Computed values

formula	space group	theory	bulk modulus B [GPa]	measured
rocksalt EuSe	-	revPBE+D3	48	bulk modulus 52 GPa (cubic)
delafossite CoPdO2	-	r2SCANh	237	bulk modulus 224 GPa (3-layer polytype, powder, high-pressure XRD to 10 GPa)
zincblende SiC	-	r2SCAN0	241	bulk modulus 225 GPa (cubic)
chalcopyrite ZnGeP2	I-42d, no. 122	r2SCAN+D3, under hydrostatic pressure	88	bulk modulus 79 GPa (energy-dispersive x-ray diffraction in a diamond anvil cell)
hauerite (MnS2)	Pa-3, no. 205	vdW-DF2	52	bulk modulus 76 GPa (hauerite, static compression)
LiAlSi2O6	C2/c, no. 15	vdW-DF2	127	bulk modulus 123.5 GPa (spodumene, single crystal, 298 K, adiabatic)
α-SnSe	-	SCAN, Reuss's bound, as under hydrostatic pressure	26	bulk modulus 31.1 GPa (alpha-SnSe, GeS type, orthorhombic Pnma, synchrotron powder XRD in DAC)
geikielite (MgTiO3)	-	LDA, under hydrostatic pressure	185	bulk modulus 161 GPa (single crystal, high-pressure single-crystal X-ray diffraction)
YB6	Pm-3m, no. 221	PBE0	182	bulk modulus 165.9 GPa (cubic CaB6-type, 300 K, synchrotron X-ray diffraction in diamond anvil cell)
wolframite InTaO4	P2/c	revPBE+D3	171	bulk modulus 179 GPa (wolframite)
Hf2SnC MAX phase	P63/mmc, no. 194	r2SCAN+D4	150	bulk modulus 169 GPa (MAX phase)
C15 ZrCr2	-	optB86b-vdW	188	bulk modulus 162 GPa (C15)
mcconnellite (CuCrO2)	-	BEEF-vdW	142	bulk modulus 156 GPa (delafossite, powder, 298 K, 3rd-order Birch-Murnaghan fit, high-pressure XRD)
rock-salt AgBr	Fm-3m	BLYP	31	bulk modulus 40.5 GPa (rock salt, single crystal, 300 K, adiabatic, from single-crystal elastic constants, ultrasonic pulse)
Li2B4O7	I41cd, no. 110	HSEsol, Reuss's bound, as under hydrostatic pressure	35	-
Cu	Fm-3m	SCAN	159	bulk modulus 142 GPa (0 K)